Simulation summary

Li2MgMn3O8 in R-3m by r²SCAN+U -> volume 9.8 Å³/atom
Sc3B5C in P-62m by r2SCAN -> volume 9.7 Å³/atom
TiMnCu2Sn2 in P3m1 by r2SCAN -> volume 17.3 Å³/atom
MnAlSi in P4mm by PBE -> volume 12.3 Å³/atom
Mo3CS3 in P63/m by PBE -> volume 16.1 Å³/atom
ferric oxyhydroxide in Pca21 by r²SCAN+U -> volume 8.0 Å³/atom [experiment: FeO(OH) (Cmc21): volume 9.32 Å³/atom (diffraction)]
RbRuO3 in R-3 by r²SCAN+rVV10 -> volume 15.4 Å³/atom
Li4ZrTiO6 in C2/m by r2SCAN -> volume 9.3 Å³/atom
Cs3SbSe4 in I-43m by r²SCAN+rVV10 -> volume 39.6 Å³/atom
ZrSnF6 in Fm-3m by r2SCAN -> volume 21.5 Å³/atom [experiment: ZrSnF6 (P2/c): volume 13.83 Å³/atom (295 K, diffraction)]
manganese tetrafluoride in I41md by r2SCAN -> volume 11.4 Å³/atom
Ni2Ta6C3S6 in P-3m1 by r²SCAN+rVV10 -> volume 14.2 Å³/atom